Ta2Te2Se (P2_1/m); r²SCAN; bulk elastic modulus: 65 GPa
MgGeO3 ilmenite, temperature: 300; Boltzmann equation in the hybrid HSE06; direction-averaged lattice thermal conductivity κ_lat at room temperature from the HSE06 phonon BTE: 16.26 W/(m K); HSE06 lattice thermal conductivity along the least conductive direction at room temperature: 13.7 W/(m K); highest-to-lowest directional ratio of lattice thermal conductivity κl at room temperature obtained by solving the BTE with HSE06: 1.29; average fractional linewidth Γ/ω at room temperature from the HSE06 phonon BTE: 1.21 %; coherence (tunnelling) conductivity normalised to total κL at room temperature (HSE06 + BTE): 2.35 %
In3GeO6 (R-3); r²SCAN; λ⟨ω²⟩ (r2SCAN): 591 meV²; logarithmic average phonon frequency ω_log: 34.8 meV
Sc3MoN4 (P2/c); r²SCAN; E_f: -1.78 eV atom⁻¹
Y5Si4 (Cmce); r²SCAN (remark: the magnetic order is undecided); net magnetic moment μ: 0.06 μ_B/atom
(001)-oriented CsTeSe3 surface (P2_1/c); r2SCAN+rVV10; surface energy per unit area: 0.27 J/m2
KNdMnWO6 (P2_1); r2SCAN+U; modulus of elasticity in shear: 59 GPa; Young's modulus: 153 GPa
LiCrTiO4 (P4_322); Meep, on r2SCAN+U with the gap of HSE06; wire-grid polarisation extinction ratio for 248 nm light: 3.1 dB; transmittance of the wire-grid polariser at a wavelength of 248 nm: 89 %
MgZrI6 (P-31c); r2SCAN+rVV10; energy separation to the next conduction band at the CBM: 0.04 eV; minimum splitting between the top two valence bands near the VBM: 0.00 eV; lowest hole effective mass in any crystal direction: 0.69 m₀; largest principal effective mass of holes: 2.14 m₀; absolute VBM offset between spin channels: 0.00 eV; energy separation to the next band at the valence band maximum: 0.04 eV
(111)-oriented BiNbO4 surface (Pbcn); r2SCAN+rVV10; surface energy per unit area: 0.70 J/m2
Zn2Sn2As3P (C2), gap: HSE06, wavelength: 589, thickness: 500; r2SCAN+rVV10 with independent particles and HSE06's gap, where absorption reaches 1 per μm; E(α = 1 μm⁻¹): 1.05 eV
Ag2SnTe2Se (Cmc2_1); r²SCAN; r2SCAN-BTE phonon thermal conductivity at room temperature, maximised over all directions: 0.69 W/(m K)
tetragonal LiBO2; Boltzmann equation in r2SCAN; coherence fraction κC/(κP + κC) at room temperature from r2SCAN BTE calculations: 1.34 %; ratio of maximum to minimum directional lattice thermal conductivity at room temperature from the Boltzmann transport equation with the r2SCAN functional: 1.09; lowest directional κL at room temperature (r2SCAN, phonon BTE): 34.68 W/(m K); mean phonon Γ/ω at room temperature (r2SCAN BTE): 0.78 %; Tr(κL)/3 (r2SCAN, T = 300 K): 35.7 W/(m K)
NaIrP (P4/nmm); r²SCAN; net magnetic moment μ: 0.00 μ_B/atom
SrCaGe (Pnma), (100) surface; r²SCAN; surface energy per unit area: 0.68 J/m2
ErNiAl4 (Cmcm); r²SCAN; mean imaginary relative permittivity ε″ due to interband transitions in the 800–2500 nm range: 37.7; spectrally averaged (700–1350 nm) volume-normalised absorption of a small nanosphere in water: 4.6 μm² per μm³; spectrally averaged (400–700 nm) volume-normalised absorption of a small nanosphere in water: 11.6 μm² per μm³
(100)-oriented Ag2TiIn surface (Fm-3m); r²SCAN; vacuum work function: 4.17 eV
SrAgBi (P6_3/mmc); GGA-PBEsol; E_f: -0.62 eV atom⁻¹
Zr3AsTe3 (P21/m); r2SCAN+rVV10; E_f: -1.14 eV atom⁻¹
ordered YSe0.8S0.2 (R-3m); isotropic Eliashberg theory in r2SCAN; Tc (iso. Eliashberg, r2SCAN): 5.3 K
Gd2S3-type Y2O3; DD-r2SCANH with spin-orbit coupling; DD-r²SCANH Eg(min. direct) − Eg(fundamental): 0.00 eV
alumotantite (AlTaO4), temperature: 300; Boltzmann equation in PET-MAD, on a structure that the potential relaxed and DFT didn't; average lattice thermal conductivity at room temperature from the Boltzmann transport equation with a machine-learned potential: 11.06 W/(m K); lattice thermal conductivity along the most conductive direction at room temperature from the Boltzmann transport equation with a machine-learned potential: 13.88 W/(m K); min. principal κL (300 K, BTE, MLIP): 7.40 W/(m K); max/min LTC anisotropy at room temperature (MLIP-BTE): 1.88; isotopically pure mean κL at room temperature (MLIP, BTE): 11.07 W/(m K); mean frequency-normalised phonon linewidth at room temperature from MLIP-based Boltzmann transport: 1.28 %; vs experiment: AlTaO4 (C2/m): thermal conductivity 3.9 W/(m K) (polycrystal, 94.5% dense, 298 K, laser flash with DSC heat capacity)
Sr3AlN3 (P6_3/m); r²SCAN; density: 4.10 g cm⁻³; energy relative to competing phases: 49 meV per atom; E_coh per atom: 4.31 eV atom⁻¹
(10-11)-oriented Mn2ScO6 surface (P-31m); r²SCAN; surface energy per unit area: 0.91 J/m2